Calculations on HgS4Zn3 (P3m1) (-0.75% isotropic strain within the (0001) plane) with LDA yield a mean electron effective mass of 0.11 m_e.
Calculations on 33R-CSi with Tersoff (force field) yield a volume of 10.4 Å³/atom. In experiments on CSi (P3m1), the volume is 10.34 Å³/atom (diffraction).
With rev-vdW-DF2, we obtain for B5GaN4P2 (Amm2) a volume of 12.2 Å³/atom.
Calculations on wurtzite SZn (starting prototype: wurtzite) with B3PW91 yield a calculated smallest direct gap of 3.389 eV. Experimentally, it has a band gap of 3.91 eV (2H, 2 K, gap at Gamma).
Calculations on AuCu3-type Tl3Y (Pm-3m) with GGA-PBEsol (remark: doubtful) yield a mean Fermi velocity of 7.340 10⁵ m/s.
Calculations on FePt3 (P4/mmm) (+0.75% isotropic strain within the (001) plane) with GGA-PBEsol yield a lattice constant a of 3.902 Å, a lattice constant c of 3.794 Å, a density of 18.43 g/cm³, a mean distance to the nearest neighbour of 2.721 Å, a shortest distance from Pt to its first shell of neighbours of 2.721 Å and a longest distance from Pt to its first shell of neighbours of 2.759 Å. Experiment gives unstrained FePt3 (isoferroplatinum, Pm-3m) a density of 18.42 g/cm³ (calculated from X-ray cell).
With CHGNet 0.3.0+D3(BJ) (machine-learned potential), we obtain for rutile SnO2 (P42/mnm) (+0.75% uniaxial strain along [001]) a lowest optical phonon at the zone centre (negative if imaginary) of 83.97 cm⁻¹.
With PET-OMAD-S+D3(BJ) (machine-learned potential), we obtain for CaLiP (P-62m) an elastic constant C44 of 58.39 GPa, a Poisson's ratio (Hill average) of 0.174, a longitudinal speed of sound in a polycrystal of 7.019 km/s, a transverse speed of sound in a polycrystal of 4.409 km/s and an elastic Debye temperature of 553.6 K.
With LAK, we obtain for WMoO5 (Amm2) (-1.5% biaxial strain in the (100) plane) a calculated band gap of 0.00 eV.
Calculations on Cl2LiNa (P4/mmm) with LDA yield a hole mass (harmonic mean over directions) of 1.091 m_e.
Calculations on InO6ScY2 (R3) with MACE-MPA-0 (machine-learned potential) yield a volume of 13.7 Å³/atom.
Calculations on BaMnPbSb (Imm2) with GGA-PBE yield a volume of 31.8 Å³/atom.
With GGA-PBE, we obtain for FeMnPt6 (Fm-3m) a spin polarisation near the Fermi level of -5.55 %, a shear modulus (Hill average) of 83.81 GPa, a Young's modulus (Hill average) of 223.3 GPa, an elastic constant C11 of 303.1 GPa, an elastic constant C12 of 180.4 GPa and an elastic constant C44 of 103.3 GPa.
Calculations on B2 CoFe with r2SCAN+rVV10 yield a net magnetic moment of 2.40 μB/atom. Experiment gives it a saturation moment per atom of 2.4 μB (nearly complete atomic order).
With GGA-PBEsol, we obtain for CsCl-type HgLi (Pm-3m) (+0.75% uniaxial deformation along [110]) a density of states within about 0.2 eV of the Fermi level of 0.296 states/eV per atom, a mean Fermi velocity of 12.13 10⁵ m/s, an energy relative to the unstrained cell of 0.168 meV/atom and a uniaxial stress, positive in tension of 0.301 GPa.
With HSE06@PBE, we obtain for MoO5Pb2 (C2/m) a calculated smallest direct gap of 4.269 eV.
With GGA-PBE, we obtain for MgN2Sn (I-42d) a bulk modulus of 121 GPa.
Calculations on LaYO3 (P3m1) with WC (remark: doubtful: it includes the strain energy of another functional's geometry) yield a formation energy of -3.50 eV/atom.
With PET-OMat-S (machine-learned potential), we obtain for MoSe2Ti (P-3m1) a shear modulus (Hill average) of 68.18 GPa, a Young's modulus (Hill average) of 174.4 GPa, an elastic constant C11 of 179.4 GPa, an elastic constant C12 of 72.19 GPa, an elastic constant C13 of 127.0 GPa and an elastic constant C33 of 220.7 GPa.
Calculations on CoFe7 (Cmmm) with r²SCAN yield a volume of 11.6 Å³/atom.
Calculations on ZrTaC2 (R-3m) with r2SCAN+SOC yield a calculated band gap of 0.00 eV.
Calculations on La3NbO14TaY3 (P1) with GGA-PBE yield a calculated smallest direct gap of 3.317 eV.
With MACE-MPA-0 (machine-learned potential), we obtain for AlCNb2 MAX phase (P6_3/mmc) (under 3 GPa) a volume of 14.5 Å³/atom.
Calculations on I6NaPb2Tl (P4/mmm) with GGA-PBE yield a mean electron effective mass of 0.15 m_e.